First-principles data

Crystal; Symmetry; System; Functional; Remark; Calculated Eg^dir [eV]; experimental value
Cd2Mg2Se3Te(11-20) slab; R3m, #160; 10.8 Å slab; HSE06 hybrid DFT; -; 2.301; -
InAgSe2(11-20) slab; R3m, #160; 4.3 Å slab; HSE03; -; 2.604; bulk InAgSe2 (chalcopyrite, I-42d): band gap 1.24 eV
laurionite-type HPbOI(010) slab; -; 6.3 Å slab; sX-LDA; -; 3.378; -
LuSbI6; C2, #5; atomically thin sheet, 2-layer; HISS; -; 3.553; -
RbCl2F(010) slab; Cm, #8; 9.2 Å slab; HSE06 hybrid DFT; -; 4.375; -
SrAgTeF; P4/nmm; (100) surface, 10.7 Å film; PBEsol+D3(BJ); -; 0.664; -
ordered In0.5Ga0.5S(010) slab; P21/m, #11; 9.2 Å slab; GW (G0W0@PBEsol); -; 2.945; -
K4OBr2(100) slab; I4/mmm, #139; 7.7 Å slab; r²SCAN+D4; -; 1.176; -
Na2PdH4; I4/mmm; -; HSE06 hybrid DFT; -; 3.474; -
CdSbP(100) slab; C2, #5; 6.6 Å slab; MS0; doubtful: the gap is so narrow that the bands may be crossed or inverted; 0.111; -
CdNaRbO2(001) slab; C2/c, #15; 7.2 Å slab; HSE06 hybrid DFT; -; 2.544; -
ScSH(11-20) slab; P-6m2, #187; 6.9 Å slab; DFT (PBEsol); -; 1.521; -
TeO2; Ima2; (100) surface, 10.4 Å film; MS1; doubtful: the cells may differ in a second way, such as a distortion that only some of them made, so their differences needn't come from the stated change; 2.775; bulk TeO2 (alpha-TeO2 (paratellurite), P41212): smallest direct gap 3.79 eV (powder, diffuse reflectance spectroscopy)
PtSSe; R-3m; sheet, 4 layers; rVV10; -; 0.889; -
HgZn3S4; P3m1; (11-20) surface, 9.6 Å film; EV93; -; 2.050; -
Ag2SnS2Se; Cmc21; (100) surface, 18.3 Å film; r2SCAN meta-GGA; -; 0.905; -
PbMgBr4; P2/m, #10; atomically thin sheet, 1L; DFT-LDA; -; 3.534; -
Pb4O2SBr2(010) slab; C2/m, #12; 4.1 Å slab; HSE06 hybrid DFT; -; 3.115; -
Te2O3F2; P-1, #2; atomically thin sheet, 1L; optB88-vdW; -; 3.729; -
antifluorite Li2S; Fm-3m; (110) surface, 10.1 Å film; HSE06@PBE; -; 4.401; -
ordered InP0.4As0.6(100) slab; I-4m2, #119; 6.4 Å slab; HISS; -; 1.756; InP0.4As0.6 (alloy, F-43m): band gap 0.79 eV (film, 77 K, photoluminescence)
Ge4S2SeTe; R3m; (11-20) surface, 7.8 Å film; HSEsol; -; 1.593; -
PdS(101) slab; P42/mmc, #131; 9.1 Å slab; r²SCAN+rVV10; -; 0.490; PdS (P42/m): band gap 1.6 eV (approximate, n-type)
ZrGeO4; P21/c; (010) surface, 9.3 Å film; DFT (PBEsol); -; 2.855; -